Computed values

Q: What does optB88-vdW give for a nanosheet of monoclinic AsP [#10] (thickness of 2 layers)?
A: The calculated VBM–CBM gap is 1.0 eV.
When bulk P0.5As0.5 (alloy, Cmce) is measured, the band gap is 0.26 eV (absorption edge from polarised infrared reflection).

Task: estimate the HSE06 result for the (10-10) hexagonal Al6Sc2Y surface [#191] (13.4 Å thick layer).
Answer: calculated VBM–CBM gap 0.0 eV

Task: estimate the HSE06 result for the (0 0 1) orthorhombic ytterbium(II) bromide surface [#60] (10.8 Å thick layer).
Answer: calculated VBM–CBM gap 3.1 eV

Task: estimate the HISS result for the (1 1 0) tetragonal BaSr4Zn surface [#123] (8.5 Å thick layer).
Answer: calculated VBM–CBM gap 0.0 eV

Q: What does r2SCAN give for a slab cut parallel to the (110) plane of CuIr (thickness ≈ 8 Å, indexed as {110} in the underlying tetragonal cell)?
A: The calculated VBM–CBM gap is 0.0 eV.

Task: estimate the HSE06 result for Sc4Rh8TlInAl2 [I4/mmm].
Answer: calculated VBM–CBM gap 0.0 eV

Task: estimate the r2SCAN result for the (110) surface of MgYPdAu [F-43m] (4.8 Å film).
Answer: calculated VBM–CBM gap 0.0 eV

Q: What does mBEEF give for the (010) surface of SrO2 [C2/c] (7.6 Å film)?
A: The calculated VBM–CBM gap is 2.6 eV.